{"formula": "tetragonal ordered Sn0.5Ge0.5O2", "sg": "#88", "xc": "r²SCAN", "calculated VBM–CBM gap [eV]": 2.05}
{"formula": "Nb7S8", "sg": "P3m1", "xc": "r²SCAN", "calculated VBM–CBM gap [eV]": 0.00}
{"formula": "Cu3Be2O5", "sg": "P42/mmc", "xc": "HSE06", "calculated VBM–CBM gap [eV]": 2.90}
{"formula": "hexagonal Ti3Mo2C3N2", "sg": "#194", "xc": "r²SCAN", "calculated VBM–CBM gap [eV]": 0.00}
{"formula": "orthorhombic Ti2TcO6", "sg": "#44", "xc": "HSE06", "calculated VBM–CBM gap [eV]": 2.22}
{"formula": "trigonal Mn2InTiTe5", "sg": "#156", "xc": "r2SCAN+rVV10", "calculated VBM–CBM gap [eV]": 0.00}
{"formula": "Mn2Ni2SbAs", "sg": "I-42d", "xc": "r²SCAN", "calculated VBM–CBM gap [eV]": 0.00}
{"formula": "monoclinic Bi2NiHfO6", "sg": "#7", "xc": "HSE06+D3", "calculated VBM–CBM gap [eV]": 3.96}
{"formula": "monoclinic La2CuP2O", "sg": "#12", "xc": "r2SCAN+rVV10", "calculated VBM–CBM gap [eV]": 0.05}
{"formula": "hexagonal Cu2Mo3TeS4", "sg": "#191", "xc": "r²SCAN", "calculated VBM–CBM gap [eV]": 0.00}
{"formula": "tetragonal ordered BeTe0.5Se0.5", "sg": "#122", "xc": "HSE06", "calculated VBM–CBM gap [eV]": 2.95}
{"formula": "Li2MgFeO4", "sg": "P2/c", "xc": "r2SCAN+U", "calculated VBM–CBM gap [eV]": 1.20}
{"formula": "monoclinic SiAs9", "sg": "#12", "case": "start: HSE06", "xc": "GW (G₀W₀@HSE06)", "calculated VBM–CBM gap [eV]": 2.56}
{"formula": "Li3CaMnN3", "sg": "R-3", "xc": "HSE06", "calculated VBM–CBM gap [eV]": 2.75, "experiment": "band gap 1.19 eV (powder, diffuse reflectance)"}
{"formula": "monoclinic LiTlCd3Zn7Co2S13", "sg": "#8", "xc": "r²SCAN", "calculated VBM–CBM gap [eV]": 1.06}
{"formula": "CrTiMoO6", "sg": "P42nm", "xc": "r2SCANh", "calculated VBM–CBM gap [eV]": 1.21}
{"formula": "In4Sb3As", "sg": "P-43m", "xc": "HSE06+D3", "calculated VBM–CBM gap [eV]": 0.43}
{"formula": "orthorhombic CsNa2YBi2", "sg": "#57", "xc": "r²SCAN", "calculated VBM–CBM gap [eV]": 1.47}
{"formula": "cubic Ba2MgIrO6", "sg": "#225", "xc": "HSE06", "calculated VBM–CBM gap [eV]": 1.64}
{"formula": "tetragonal Ta7B2", "sg": "#119", "xc": "r²SCAN", "calculated VBM–CBM gap [eV]": 0.00}
{"formula": "cubic Mn2F3", "sg": "#216", "xc": "HSE06", "calculated VBM–CBM gap [eV]": 3.51}
{"formula": "Li6LaAs3", "sg": "P63mc", "xc": "HSE06", "calculated VBM–CBM gap [eV]": 0.75}
{"formula": "Hf2Mo2N", "sg": "Pmmm", "xc": "r²SCAN", "calculated VBM–CBM gap [eV]": 0.00}
{"formula": "hexagonal LiMoAsS", "sg": "#186", "xc": "HSE06", "calculated VBM–CBM gap [eV]": 1.36}
{"formula": "hexagonal Zr7B3", "sg": "#187", "xc": "r²SCAN", "calculated VBM–CBM gap [eV]": 0.00}
{"formula": "trigonal NiSi2Sb", "sg": "#147", "xc": "r2SCAN+rVV10", "calculated VBM–CBM gap [eV]": 0.00}
{"formula": "triclinic La2ZnRhSe6", "sg": "#1", "xc": "r2SCAN+rVV10", "calculated VBM–CBM gap [eV]": 0.11}
{"formula": "monoclinic Mg3TiO5", "sg": "#5", "xc": "r²SCAN", "calculated VBM–CBM gap [eV]": 3.30}
{"formula": "monoclinic In2RuSbO8", "sg": "#13", "xc": "HSE06", "calculated VBM–CBM gap [eV]": 2.42}
{"formula": "tetragonal RhPdAs", "sg": "#129", "xc": "r²SCAN", "calculated VBM–CBM gap [eV]": 0.00}
{"formula": "cubic ordered Mg3Sb1.5P0.5", "sg": "#206", "xc": "HSE06", "calculated VBM–CBM gap [eV]": 1.58}
{"formula": "tetragonal Co2SnBr6", "sg": "#107", "xc": "HSE06", "calculated VBM–CBM gap [eV]": 2.95}